Calculated properties

Crystal & Symmetry & Case & Functional & Remark & Result & measured \\
\hline
Cs$_4$GaNbBr$_{12}$ & R$\bar{3}$m & - & optB88-vdW & - & formation energy per atom -1.7 eV/atom & - \\
Fe$_3$Sn & P6$_3$/mmc & nonmagnetic calculation & PW91 & doubtful: it includes the strain energy of another functional's geometry & energy relative to the ferromagnetically initialized state 452.5 meV per Fe atom & - \\
PbB2GeO6 & R-3 & +1.5% biaxial strain in the (0001) plane & GGA-PBEsol & - & (0001) out-of-plane strain -2.051 % & - \\
Sc$_2$Se$_3$ & R$\bar{3}$m & - & PET-OMat-S+D3(BJ) (machine-learned potential) & - & lowest zone-center optical phonon frequency (negative if imaginary) 66.24 cm^-1 & - \\
Ba$_2$SnTiO$_6$ & P4/mmm & -0.8% isotropic strain within the (001) plane & GGA-PBE & - & cell length a 5.757 angstrom; length of lattice vector c 4.150 angstrom; ρ 6.488 g/cm3; average nearest-neighbor distance 2.188 angstrom; shortest bond length from Sn to its first coordination sphere 2.075 angstrom; distance from tin to the furthest atom in its first coordination sphere 2.091 angstrom & - \\
orthorhombic Sb2Se3 & Pnma & -2.25% biaxial strain in the (100) plane, other dimensions held & HSE06@PBE & - & computed E$_g$^dir 1.313 eV & unstrained Sb2Se3 (orthorhombic, Pnma): smallest direct gap = 1.17 eV (298 K) \\
AuAg$_3$In$_4$ & P3m1 & - & GGA-PBEsol & - & ρ 9.980 g/cm3; average nearest-neighbor distance 2.874 angstrom; cell length a 3.229 angstrom; length of lattice vector c 18.06 angstrom; average distance from the Ag site to its 6 nearest neighbors 2.883 angstrom & - \\
KH$_2$PO$_3$S & Cm & - & SevenNet-l3i5+D3(BJ) (machine-learned potential) & - & average volume per atom 14 Å³/atom & volume = 14.40 Å³/atom (293 K, diffraction) \\
rock-salt NaBr & - & +1% uniaxial deformation along [001] & PBEsol+D3(BJ) & - & computed E$_g$^dir 4.207 eV & unstrained NaBr (NaCl structure, Fm-3m): band gap = 7.5 eV (approximate value) \\
ordered Cs$_{0.5}$Rb$_{0.5}$GeCl$_3$ & Pm & uniaxial [100] strain of +1.6%, laterally clamped & SevenNet-0 (machine-learned potential) & - & elastic strain energy 0.443 meV per atom; uniaxial stress (tension positive) 0.241 GPa & - \\
Ag$_2$Pb & Fm$\bar{3}$m & - & GGA-PBE & - & average volume per atom 26 Å³/atom & - \\
alpha-Si3N4 & P31c & +0.5% biaxial strain in the (0001) plane & GFN1-xTB (tight binding) & - & average volume per atom 12 Å³/atom & unstrained Si3N4 (P31c): volume = 10.49 Å³/atom (diffraction) \\